Within LAK, rhombohedral Al2BiO6Ru (R3) is found to have a net magnetization of 0.10 μB/atom.
Within PBEsol, tetragonal HfO8Si2Zr (I-4m2) is found to have a unit cell dimension a of 6.590 Å, a lattice constant c of 5.973 Å, a theoretical density of 5.812 g/cm^3 and a mean nearest-neighbor separation of 1.713 Å.
tetragonal potassium chloroplatinite (K2PtCl4) (P4/mmm) was studied in HSE06, where its calculated band gap E_g equals 3.32 eV.
Within PBE, a sheet of AgBP2S6 (+0.75% biaxial strain in its plane) is found to have a calculated smallest valence-to-conduction band gap at the same k-point of 1.235 eV.
Within LDA (VWN), trigonal silicon carbide (SiC) (P3m1) is found to have a density of states within about 0.2 eV of the Fermi energy of 0.179 states/eV per atom.
monoclinic I4S2Sb4SeTe (Pm) was studied in PBE+D3(BJ), where its calculated smallest valence-to-conduction band gap at the same k-point equals 1.096 eV.
Hg5S3Se2 (Cm) was studied in r2SCAN+rVV10 (remark: doubtful: it includes the strain energy of another functional's geometry), where its E_f equals -0.24 eV/atom.
Within PBE, tetragonal scandium aluminate (ScAlO3) (I4/mcm) is found to have a calculated band gap E_g of 2.76 eV.
CaNi2Si2 (I4/mmm) was studied in vdW-DF-cx, where its density of states within about 0.2 eV of the Fermi energy equals 0.579 states/eV per atom.
Experiment gives CdSe (P63mc) a band gap of 1.74 eV (300 K). Within LDA (VWN), cadmoselite (cadmium selenide) is found to have a calculated band gap E_g of 0.35 eV.
Experimentally, RbBr (Fm-3m) has a highest zone-centre phonon of 88 cm⁻¹ (film, far-infrared transmission). Within PET-OMat-S+D3(BJ) (machine-learned potential), rock-salt RbBr (Fm-3m) (remark: without LO-TO splitting) is found to have a highest optical phonon frequency at Γ of 87 cm⁻¹.
When ZnSe0.5Te0.5 (alloy, F-43m) is measured, the band gap is 2.12 eV. Within GLLB-SC, trigonal SeTeZn2 (P3m1) is found to have a calculated band gap E_g of 0.95 eV.